Calculated properties

Formula  Space group  System  Theory  Remark  Result  measured
Hf3ZrSeTe7  Cm  sheet, 1 layer  r²SCAN+rVV10  doubtful: it includes the strain energy of another functional's geometry  ΔH_f -0.97 eV/atom  -
orthorhombic Mo3 Se8 Ta1  Pmm2, no. 25  substitutional chlorine impurity at the selenium site (site 3 of 4), 1 in 16  HSE06+D3(BJ)  -  energy of substitution 0.33 eV  -
triclinic Cd1 Hg4 S2 Se3  P1, no. 1  -  PET-OMAD-S (machine-learned potential)  -  average volume per atom 27.2 Å³ per atom  -
Ti3TaRu4  P4/mmm  neutral Ta-on-Ru antisite (8-fold site), 32-atom cell, from the pure elements  PBEsol  -  defect formation enthalpy ΔH_f 1.51 eV  -
VMo  Fd-3m  -  PET-OMAD-S (machine-learned potential)  -  lowest zone-center optical phonon frequency (negative if imaginary) 227.5 cm⁻¹  -
rhombohedral Cu1 Ni3 Pd1 Sc1  R3m, no. 160  -  optPBE-vdW  -  average volume per atom 13.3 Å³ per atom  -
monoclinic Pd4 Pt1 Ta2(100) surface  C2/m, no. 12  8.9 Å film  LDA  -  D(E) averaged from about 0.2 eV below to about 0.2 eV above E_F 0.695 states/eV per atom  -
Mo3VS5Se3  P3m1  neutral S-on-Mo antisite (site 1 of 3), 36-atom cell, from the pure elements  r²SCAN+D3(BJ)  -  defect formation enthalpy ΔH_f 6.16 eV  -
hexagonal La6 Rh1 Zn2  P-62m, no. 189  neutral rhodium-on-zinc antisite defect, 27-atom cell, from the pure elements  r2SCAN  -  defect formation enthalpy ΔH_f -0.86 eV  -
FePtNi2  Pm  -  PBEsol  -  ΔH_f -0.13 eV/atom  -
RhNiZn2  Fm-3m  (110) surface, 4.1 Å film  vdW-DF3-opt2  -  workfunction 4.91 eV  -
monoclinic Mo1 Nb1 Se6 W1  Cm, no. 8  two-dimensional (2D) nanosheet, 1 layer  rev-vdW-DF2  -  workfunction 5.55 eV  -
Ag4Si2Te5Se  Cm  -  r²SCAN+D3(BJ)  -  mixing energy relative to Ag2SiTe3 and Ag2SiSe3 in the Imm2 structure 21.19 meV atom⁻¹  -
orthorhombic N1 P1 Ti3(110) surface  Cmcm, no. 63  9.1 Å film  PET-MAD-S 1.6 (machine-learned potential)  -  surface energy γ 2.45 J/m²  -
tetragonal Ag1 In4 La5  P4/mmm, no. 123  -  r2SCAN  -  average volume per atom 30.3 Å³ per atom  -
orthorhombic Al3 Co1 Cu2 Sc2 Zr1(010) surface  Amm2, no. 38  11.3 Å film  HSE06  -  theoretical E_gap 0.00 eV  -
Ba2CaB2S6  C2/m  (100) surface, 14.9 Å film  MS2  doubtful: it includes the strain energy of another functional's geometry  surface energy γ 0.49 J/m²  -
cubic Cu1 Ta3  Pm-3n, no. 223  neutral tantalum-on-copper antisite defect, 32-atom cell  HLE17  -  D(E) averaged from about 0.4 eV below to about 0.4 eV above E_F 1.037 states/eV per atom  -
Nb7C3N4  P-6m2  -  WC  -  D(E) averaged from about 0.4 eV below to about 0.4 eV above E_F 0.462 states/eV per atom  -
monoclinic Co4 Ni2 Pt1  Cm, no. 8  -  PBEsol  -  D(E) averaged from about 0.4 eV below to about 0.4 eV above E_F 1.171 states/eV per atom; spin polarization near the Fermi level -66.78 %; max. atomic spin moment m_s 1.753 μ_B  -
clinopyroxene MgGeO3  C2/c  -  HISS  -  theoretical width of the largest electronic gap close to E_F 5.748 eV; theoretical ε(lowest unoccupied) − ε(highest occupied) 5.748 eV  MgGeO3 (Pbca): optical gap 5.68 eV (polycrystal, 295 K, diffuse reflectance)
rhombohedral Pd4 Yb3  R-3, no. 148  neutral ytterbium-on-palladium antisite defect (site 1 of 3), 28-atom cell, Pd-rich  PBEsol  doubtful  defect formation enthalpy ΔH_f 3.44 eV  -
rhombohedral Pd4 Pt1 Se8  R-3m, no. 166  neutral palladium vacancy (site 2 of 2), 52-atom cell, from the pure elements  HSE06  doubtful: it includes the strain energy of another functional's geometry  defect formation enthalpy ΔH_f 3.46 eV  -
orthorhombic Ba5 F2 N4 Ta1  Amm2, no. 38  neutral interstitial nitrogen, 36-atom cell, from the pure elements  SOGGA  doubtful: it includes the strain energy of another functional's geometry  defect formation enthalpy ΔH_f -2.47 eV  -
monoclinic As2 Sc3 Se1  C2/m, no. 12  -  r²SCAN+D3(BJ)  -  D(E) averaged from about 0.4 eV below to about 0.4 eV above E_F 0.304 states/eV per atom  -
GdVO4  I41/amd  (100) surface, 3.6 Å film  r2SCAN  -  electron affinity 3.57 eV  -
tetragonal As4 Cd1 Ge2 Zn1  I-4, no. 82  -  PBEsol  -  ΔH_f -0.08 eV/atom  -
cubic Li1 Ru1 Si1 Ta1(110) surface  F-43m, no. 216  14.8 Å film  HSE06  -  workfunction 3.43 eV  -
tetragonal Cr1 Mn1 Ti1 V1(110) surface  P4mm, no. 99  8.2 Å film  PBEsol  -  D(E) averaged from about 0.2 eV below to about 0.2 eV above E_F 1.337 states/eV per atom  -
YNiAl4Ge2  R-3m  (11-20) surface, 8.1 Å film  r2SCAN  -  surface energy γ 1.40 J/m²  -
CrAl4  I4/m  (101) surface, 12.1 Å film  r2SCAN  doubtful  workfunction 4.27 eV  -
monoclinic As2 Ga4 P1 Sb1  Pm, no. 6  neutral antimony vacancy, 32-atom cell  optB86b-vdW  doubtful  cell spin magnetic moment 0.332 μ_B; max. atomic spin moment m_s 0.052 μ_B  -